Simulation summary

| compound | symmetry | functional | volume per atom [A^3/atom] | experimental value |
|---|---|---|---|---|
| SrMgSnSe4 | Fdd2 | MS2 | 29 | volume 28.47 Å³/atom (293 K, diffraction) |